Simulation summary

SrAgSCl [No. 129], +1.2% strain applied along the [001] axis; r²SCAN+D3(BJ)-ATM; volume 23 Å³/atom
Ba4Se3Te [I4/mmm]; r2SCAN; volume 39 Å³/atom
Fr2MoOBr5 [I4mm]; r2SCAN; volume 36 Å³/atom
ordered In0.25Ga0.5Al0.25As [No. 38]; r²SCAN+D3(BJ)-ATM; volume 24 Å³/atom
SiGeO4 [P2221], 2 + 2 superlattice; PET-OMat-S (machine-learned potential); volume 16 Å³/atom
MgAs2O6 [C2/m]; HSE06; volume 13 Å³/atom
SnHfSiGeO7 [P1]; rev-vdW-DF2; volume 13 Å³/atom
Ca2N2H [No. 15]; HSE06; volume 15 Å³/atom
ordered Hf0.5Ti1.5CN [No. 123]; GFN1-xTB (tight binding); volume 10 Å³/atom
ordered NiTe0.25S0.75 [No. 6], -0.75% strain applied along the [100] axis; r²SCAN+rVV10; volume 17 Å³/atom
Ca2Cu2AsBi [Amm2]; PET-OMat-S (machine-learned potential); volume 23 Å³/atom
LiNiAl2 intermetallic [No. 225]; LDA; volume 12 Å³/atom
SnGe4 [R3m], -0.8% uniaxial strain along [0001]; HSE06; volume 25 Å³/atom
MgGeP2 [No. 122], +1% equibiaxial strain in (100); SevenNet-0 (machine-learned potential); volume 23 Å³/atom
lutetium zirconium nitride (LuZr2N3) [No. 164]; HSE06; volume 12 Å³/atom
CaLi [Pm-3m]; r2SCAN; volume 32 Å³/atom
chalcopyrite LiInSe2; PBEsol; volume 26 Å³/atom
calcium aluminum telluride (CaAl2Te4) [No. 97]; BEEF-vdW; volume 33 Å³/atom
CsTlGeCl5Br [No. 44]; r²SCAN+SOC; volume 29 Å³/atom
MgC2 [P42/mnm], -0.5% biaxial strain in the (001) plane; LDA; volume 12 Å³/atom
tetragonal scheelite BiVO4; HSE06; volume 13 Å³/atom [lab value: BiVO4 (Pbcn): volume 13.44 Å³/atom (diffraction)]
BaSi6N8O [No. 44], -2.4% equibiaxial strain in (001); r2SCAN; volume 11 Å³/atom
MgTi2Cr intermetallic [No. 123]; HSE06; volume 17 Å³/atom
TiNbRu3Al [Amm2]; HSE06; volume 14 Å³/atom
Cu3Au-type PtCu3, +3% strain applied along the [110] axis; PET-OMAD-S (machine-learned potential); volume 12 Å³/atom
VSiC2 [Pmn21]; r2SCAN; volume 11 Å³/atom
ZnGa2STe2Se [No. 1], -1.6% equibiaxial strain in (100); r2SCAN; volume 26 Å³/atom
lithium copper phosphide (LiCuP2) [No. 12]; r2SCAN; volume 18 Å³/atom
La4CuAl [P4/mmm]; BEEF-vdW; volume 30 Å³/atom
delafossite AgAlO2 [No. 166], under an applied pressure of 3 GPa; HSE12; volume 11 Å³/atom [lab value: AgAlO2 (P63/mmc) at ambient pressure: volume 11.09 Å³/atom (diffraction)]
Mg4GeSe5 [I4/m]; r2SCAN; volume 21 Å³/atom
GaAs [P42/mnm]; r2SCAN; volume 24 Å³/atom [lab value: GaAs (F-43m): volume 22.59 Å³/atom (diffraction)]